First-principles data

the Ce-La-Ru compound CeLaRu₄ in F4̄3m, No. 216 was studied in DFT-PBEsol, where its volume per atom equals 18 A^3/atom.

AlSn in P63/mmc was studied in PET-MAD-S 1.6 (machine-learned potential), where its volume per atom equals 23 A^3/atom.

MgCdMn2O4 in Pm was studied in MACE-MPA-0 (machine-learned potential), where its volume per atom equals 14 A^3/atom.

When Sc2O3 (Ia-3) is measured, the volume is 11.96 Å³/atom (diffraction). Within DFT-r2SCAN, Sc₂O₃ (scandium oxide) in R3̄c, No. 167 is found to have a volume per atom of 12 A^3/atom.

Experimentally, LaGaO3 (Pnma) has a volume of 11.78 Å³/atom (diffraction). Within DFT-PBE, LaGaO₃ (lanthanum gallium oxide) in I4/mcm, No. 140 is found to have a volume per atom of 12 A^3/atom.

Experiment gives NbSnS2 (P63/mmc) at ambient pressure a volume of 20.78 Å³/atom (diffraction). Within DFT-PBEsol, NbSnS2 in P63/mmc (at 3 GPa) is found to have a volume per atom of 20 A^3/atom.

Within PW91, CdHgTe₂ (cadmium mercury telluride) in P3m1, No. 156 (2 GPa) is found to have a volume per atom of 35 A^3/atom.

In the lab, TaC (Fm-3m) shows a volume of 11.04 Å³/atom (diffraction). Within DFT-PBEsol, TaC in P63mc is found to have a volume per atom of 14 A^3/atom.

In experiments on unstrained ZnS (16-layer polytype, P63mc), the volume is 19.78 Å³/atom (diffraction). Within DFT-PBE, 6H-ZnS (uniaxial strain ∥ [0001]: -4.5%) is found to have a volume per atom of 20 A^3/atom.

Sn₂SiGeO₈ in Immm, No. 71 (-0.75% (001) biaxial strain) was studied in PET-MAD-S 1.6 (machine-learned potential), where its volume per atom equals 10 A^3/atom.

In the lab, Cs2MnS2 (Ibam) shows a volume of 33.54 Å³/atom (diffraction). Cs₂MnS₂ (cesium manganese sulfide) in Ibam, No. 72 was studied in revPBE, where its volume per atom equals 36 A^3/atom.

Within DFT-PBE, Na₂KSe₃ (sodium potassium selenide) in Amm2, No. 38 is found to have a volume per atom of 30 A^3/atom.

As measured, HfN (Fm-3m) has a volume of 11.53 Å³/atom (diffraction). δ-HfN was studied in DFT (LDA), where its volume per atom equals 11 A^3/atom.

When GeS (Pnma) is measured, the volume is 20.54 Å³/atom (diffraction). Within rVV10, alpha-GeS is found to have a volume per atom of 22 A^3/atom.

the Cr-Tl compound Cr₂Tl in I4/mmm, No. 139 was studied in DFT-PBE, where its volume per atom equals 15 A^3/atom.

CaFeSn₂O₆ (calcium iron tin oxide) in Amm2, No. 38 (8 GPa) was studied in MACE-MPA-0 (machine-learned potential), where its volume per atom equals 12 A^3/atom.

Within SevenNet-0 (machine-learned potential), NiFe₂NO in I4mm, No. 107 (-0.8% (100) biaxial strain) is found to have a volume per atom of 10 A^3/atom.

Within PET-OMat-S (machine-learned potential), TiSiO4 in F-43m (at 1.5 GPa) is found to have a volume per atom of 21 A^3/atom.

In experiments on unstrained TiO2 (I41/amd), the volume is 11.36 Å³/atom (diffraction). TiO₂ (anatase) (-1.2% (001) biaxial strain) was studied in Buckingham (force field), where its volume per atom equals 11 A^3/atom.

Within SevenNet-0+D3(BJ) (machine-learned potential), Mo2Se3Te in P3m1 (+2.4% biaxial strain in the (0001) plane) is found to have a volume per atom of 22 A^3/atom.

BeZnSe₂ (beryllium zinc selenide) in P3m1, No. 156 was studied in optB88-vdW, where its volume per atom equals 20 A^3/atom.

GaBS2 in P-6m2 (-2.4% biaxial strain in the (0001) plane) was studied in rev-vdW-DF2, where its volume per atom equals 17 A^3/atom.

Within MACE-MPA-0+D3(BJ) (machine-learned potential), Ag2TaNbO6 in R-3 is found to have a volume per atom of 12 A^3/atom.

GaAlAs₂ (gallium aluminum arsenide) in P3m1, No. 156 (0.5 GPa) was studied in SevenNet-l3i5 (machine-learned potential), where its volume per atom equals 24 A^3/atom.